Simulation summary

crystal; symmetry; system; measured; method; remark; result
MgCd₂HgTe₄; P2/m, monoclinic; -; -; r2SCAN meta-GGA; -; enthalpy of formation -0.44 eV atom⁻¹
Ag₈Al; I4/mmm, tetragonal; ε_biax = -1.5% in the (110) plane; -; DFT (PBEsol); -; volume per atom 16.3 Å3/atom
SrAu₂Al₂; I4/mmm, tetragonal; -; -; DFT (PBEsol); -; "electronic DOS in a window of about ±0.2 eV centered on the Fermi energy 0.501 states/eV per atom; isotropically averaged Drude plasma energy 5.810 eV; ab-plane unscreened plasma frequency 6.309 eV; orientation-averaged ρλ product 10.99 10⁻¹⁶ Ω m²; basal-plane ρλ 9.344 10⁻¹⁶ Ω m²; ρλ along the c-axis 16.98 10⁻¹⁶ Ω m²"
CaSiTeO6; P-6c2; +1.5% uniaxial strain along [0001]; -; r2SCAN meta-GGA; -; "lowest q = 0 optical phonon frequency ν_opt (minus sign if imaginary) 60.56 1/cm; ε∞ (isotropic average) 3.177; mean long-wavelength refractive index 1.782; birefringence (ne − no) -0.144"
MgPtRhIn; F-43m, cubic; -; -; r2SCAN meta-GGA; -; "electronic DOS in a window of about ±0.2 eV centered on the Fermi energy 0.518 states/eV per atom; mean magnitude of the group velocity on the Fermi surface 4.858 10⁵ m/s; isotropically averaged Drude plasma energy 5.404 eV; orientation-averaged ρλ product 11.21 10⁻¹⁶ Ω m²"
Mg2TiGeO6; R3; -; -; PET-OMAD-S (machine-learned potential); -; "VRH shear modulus G 86.63 GPa; E_VRH 222.3 GPa; Γ-point frequency of the computational cell's topmost phonon branch 689.6 1/cm; energy relative to the composition-weighted average of MgTiO₃ and MgGeO₃ in their R-3 forms 27.58 meV per atom; νH 0.283; longitudinal sound speed in the polycrystalline material 8.068 km s⁻¹"
B₃PAsSb; P3m1, trigonal; at 8 GPa; -; DFT (PBEsol); -; calculated bandgap 0.29 eV
SrPd₂Ge₂; I4/mmm, tetragonal; -; -; r2SCAN meta-GGA; -; ρλ along the c-axis 12.36 10⁻¹⁶ Ω m²
Ti₄Pt₄Ge₃Si; Amm2, orthorhombic; -; -; r2SCAN meta-GGA; without LO-TO splitting; highest phonon wavenumber at q = 0 (without LO–TO splitting) 333 1/cm
RuGe₂; C2/m, monoclinic; -; -; DFT-LDA; -; volume per atom 15.2 Å3/atom
Zn4SeS2Te; Cm; +3.6% uniaxial strain along [100], other dimensions held; -; DD-RSH-CAM; -; calculated minimum direct band gap 1.869 eV
Pt4Si; I4/m; -; -; HSE06 hybrid DFT; -; lowest q = 0 optical phonon frequency ν_opt (minus sign if imaginary) -141.5 1/cm
ScSnIO6; P312; +1.2% biaxial strain in the (0001) plane; -; DFT (PBEsol); without LO-TO splitting; highest phonon wavenumber at q = 0 (without LO–TO splitting) 603 1/cm
Nb₂VAl₃; C2/m, monoclinic; -; -; PET-OMat-S (machine-learned potential); doubtful: the cell and its end members may not have kept one structure; energy relative to the composition-weighted average of VAl and NbAl in their Cmmm forms 7.340 meV per atom
Cu₃AsO₂Se₂; C2, monoclinic; -; -; MACE-MPA-0 (machine-learned potential); without LO-TO splitting; highest phonon wavenumber at q = 0 (without LO–TO splitting) 634 1/cm
Au₂CrO₂; P-3m1, trigonal; ε_biax = +1% in the (0001) plane; -; r2SCAN meta-GGA; -; (0001) out-of-plane strain -0.700 %
NaCdAs; F-43m, cubic; -; NaCdAs (Pnma): volume 22.71 Å³/atom (diffraction); r2SCAN meta-GGA; -; volume per atom 23.4 Å3/atom
Cu₃BS₄; I-42m, tetragonal; -; -; r2SCAN meta-GGA; -; enthalpy of formation -0.42 eV atom⁻¹
MgRh₅; R32, rhombohedral; at 6 GPa; -; HSE06 hybrid DFT; -; lowest q = 0 optical phonon frequency ν_opt (minus sign if imaginary) 61.46 1/cm
Co3NCl2I; Pm; -; -; rVV10; doubtful: two programs disagree under rVV10; "electronic DOS in a window of about ±0.2 eV centered on the Fermi energy 0.490 states/eV per atom; DOS spin polarization near EF 6.71 %"
Ti₂CuSn; P4/mmm, tetragonal; -; -; AM05; -; volume per atom 16.0 Å3/atom
Mg₄CdZnO₆; P-3m1, trigonal; -; -; AM05; -; volume per atom 10.2 Å3/atom
TiMo5Si4; P4/mmm; -; -; MACE-MPA-0 (machine-learned potential); -; lowest q = 0 optical phonon frequency ν_opt (minus sign if imaginary) 52.64 1/cm
SrLa₂S₂F₄; I4/mmm, tetragonal; +1% biaxial (001) strain at constant perpendicular cell length; -; r2SCAN meta-GGA; -; calculated minimum direct band gap 2.277 eV
ScTi₂Al₄; I4/mmm, tetragonal; -; -; PET-OMAD-S (machine-learned potential); -; "VRH shear modulus G 56.10 GPa; E_VRH 139.3 GPa; elastic stiffness coefficient c11 164.9 GPa; elastic stiffness coefficient c12 68.53 GPa; elastic stiffness coefficient c13 61.69 GPa; elastic stiffness coefficient c33 112.5 GPa"
CuAg2Al; I4/mmm; -; -; TM; -; enthalpy of formation -0.03 eV atom⁻¹
hcp In; -; -; In (I4/mmm): volume 26.02 Å³/atom (diffraction); DFT (PBEsol); -; volume per atom 25.8 Å3/atom
Al₂PAs; P3m1, trigonal; uniaxially strained by -1.5% along [0001]; -; DFT (PBEsol); -; volume per atom 21.4 Å3/atom
CrCdInF6; P312; -; -; TASK; -; max. atomic spin moment ms 3.021 Bohr magnetons
B3N2P; I-4m2; +1.5% biaxial strain in the (110) plane; -; DD-r2SCANH; -; calculated bandgap 2.16 eV
Rb₃TlCl₄; I4/mmm, tetragonal; ε_biax = +3% in the (100) plane; -; PET-OMat-S (machine-learned potential); -; volume per atom 38.6 Å3/atom
Al₃N₂P; Imm2, orthorhombic; ε_biax = +0.8% in the (001) plane; -; DFT (PBEsol); -; "total energy per atom referenced to zero strain 1.011 meV per atom; avg. in-plane stress (+ = tension) 1.510 GPa"